DFT results

In the lab, unstrained MgGeO3 (C2/c) shows a volume of 10.88 Å³/atom (293 K, diffraction). We ran r2SCAN+D3(BJ)-ATM on magnesium metagermanate (MgGeO3) [Pbca] (-2.25% biaxial strain in the (001) plane) and found that its average volume per atom is 11 Å^3/atom.

We ran r2SCAN on HfRhP [Pnma] (+1.5% biaxial strain in the (001) plane) and found that its average volume per atom is 15 Å^3/atom.

Measurements on C26H10F4S4 (P21/c) at ambient pressure find a volume of 11.46 Å³/atom (113 K, diffraction). We ran rev-vdW-DF2 on C26H10F4S4 [P21/c] (at 1.5 GPa) and found that its average volume per atom is 10 Å^3/atom.

Experimentally, Mo3Si (Pm-3n) has a volume of 14.61 Å³/atom (diffraction). When A15 Mo3Si [Pm-3n] is calculated with LAK, the average volume per atom is 15 Å^3/atom.

When Na4BaAs2 [R-3m] is calculated with r2SCAN, the average volume per atom is 27 Å^3/atom.

When Au3Sn [Fm-3m] is calculated with HSE06, the average volume per atom is 19 Å^3/atom.

We ran HSE12s on TiNi2Al5 [P2/m] and found that its average volume per atom is 14 Å^3/atom.

When Zr2TiPtS8 [P2/m] (+3.6% uniaxial strain along [010]) is calculated with HSE06+D3, the average volume per atom is 22 Å^3/atom.

We ran r2SCAN on Sr2Au4AgSn3 [P-4m2] and found that its average volume per atom is 25 Å^3/atom.

We ran PET-OMAD-S (machine-learned potential) on CdHg3STe3 [Pmm2] and found that its average volume per atom is 32 Å^3/atom.

We ran PBEsol on EuCuAs [P-62m] and found that its average volume per atom is 19 Å^3/atom.

When FeNi4Cd3 [P4/mmm] is calculated with MACE-MPA-0 (machine-learned potential), the average volume per atom is 15 Å^3/atom.

We ran r2SCAN+rVV10 on URuB4 [Cmmm] (+3% uniaxial strain along [001]) and found that its average volume per atom is 10 Å^3/atom.

We ran HSE06 on MgGa6Al [P4/mmm] and found that its average volume per atom is 18 Å^3/atom.

We ran HSE06 on Mg3MnO4 [Pmmm] and found that its average volume per atom is 10 Å^3/atom.

We ran rev-vdW-DF2 on NbWS4 [R3m] and found that its average volume per atom is 18 Å^3/atom.

Experimentally, Ni3Fe (Pm-3m) has a volume of 11.14 Å³/atom (diffraction). We ran EAM (force field) on Ni3Fe [P63/mmc] and found that its average volume per atom is 10 Å^3/atom.

We ran PBEsol on AgCo2GaTe4 [I-42m] (remark: not the ground state; doubtful) and found that its average volume per atom is 25 Å^3/atom.

We ran HSE06 on CrTa4NbSi6 [P2/m] and found that its average volume per atom is 17 Å^3/atom.

Experimentally, unstrained HgS (F-43m) has a volume of 25.05 Å³/atom (diffraction). When zincblende mercury sulfide (+1.2% uniaxial strain along [110]) is calculated with PBEsol, the average volume per atom is 26 Å^3/atom.

When As2S2Se [R3m] (-1% biaxial strain in the (0001) plane) is calculated with SevenNet-0+D3(BJ) (machine-learned potential), the average volume per atom is 21 Å^3/atom.

When unstrained AgInO2 (R-3m) is measured, the volume is 14.63 Å³/atom (diffraction). When delafossite silver indium oxide [R-3m] (-2% biaxial strain in the (11-20) plane) is calculated with r2SCAN, the average volume per atom is 15 Å^3/atom.

When TaPtSe4 [P2/m] (at 1 GPa) is calculated with r2SCAN+D3(BJ), the average volume per atom is 22 Å^3/atom.

When ThBi [P63/mmc] is calculated with optB86b-vdW, the average volume per atom is 35 Å^3/atom.

We ran rev-vdW-DF2 on NbSn2S3Se3 [R3] and found that its average volume per atom is 24 Å^3/atom.

We ran r2SCAN on Hg7Al [Fm-3m] and found that its average volume per atom is 25 Å^3/atom.

We ran PET-MAD-S 1.6 (machine-learned potential) on MgIr2Ge2 [Pmmn] and found that its average volume per atom is 16 Å^3/atom.

When zinc titanium nitride (ZnTiN2) [I41/amd] is calculated with HSE06, the average volume per atom is 10 Å^3/atom.

We ran PBEsol on Ti3Ru5Al4 [Pmm2] and found that its average volume per atom is 14 Å^3/atom.

When Pt12Ni2Ru [I4/m] is calculated with PBEsol, the average volume per atom is 14 Å^3/atom.

We ran PBEsol on ordered CuIn0.5Al0.5O2 [P2/m] (at 3 GPa) and found that its average volume per atom is 12 Å^3/atom.

When ordered Si0.25Ge0.75 [P3m1] is calculated with GFN1-xTB (tight binding), the average volume per atom is 24 Å^3/atom.